Computed values

tetragonal CuO4Pa in I4/mcm by r2SCAN meta-GGA → energy of formation -2.4 eV/atom
CsNb3O8 in Cmcm by HSE06 hybrid DFT → energy of formation -2.7 eV/atom
orthorhombic CdO3Ti in Pnma by r²SCAN+U → energy of formation -2.5 eV/atom; vs measured: CdO3Ti (R-3): formation enthalpy = -1231 kJ/mol (298 K, Barin's thermochemical tables)
orthorhombic BaO3Ru in Pna21 by r²SCAN+U → energy of formation -2.0 eV/atom
orthorhombic IrPd2SbTe2 in Pnma by GGA-PBEsol → energy of formation -0.3 eV/atom
cubic Ac4AsSe3 in Pm-3m by r2SCAN meta-GGA → energy of formation -2.1 eV/atom
tetragonal AuMn2Rh in P4/nmm by r2SCAN meta-GGA → energy of formation -0.4 eV/atom
TmAl2Ge2 in P63/mmc by r2SCAN meta-GGA → energy of formation -0.4 eV/atom
rhombohedral O6PbSr4 in R-3c by r2SCAN meta-GGA → energy of formation -2.5 eV/atom
hexagonal Al3La in P63/mmc by r2SCAN meta-GGA → energy of formation -0.4 eV/atom
LiSc2Te4 in R-3m by r²SCAN+rVV10 → energy of formation -1.2 eV/atom
orthorhombic AsO5Sb in Pnma by r²SCAN+rVV10 → energy of formation -1.4 eV/atom
double perovskite Ba2InO6Sb by r2SCAN meta-GGA → energy of formation -2.4 eV/atom
RuIrSn6 in C2221 by r2SCAN meta-GGA → energy of formation -0.1 eV/atom
rhombohedral Hf8N9Sc2Sn2 in R-3m by r2SCAN meta-GGA → energy of formation -1.7 eV/atom
monoclinic Ge8Pt7Sc16 in Pm by r2SCAN meta-GGA → energy of formation -1.1 eV/atom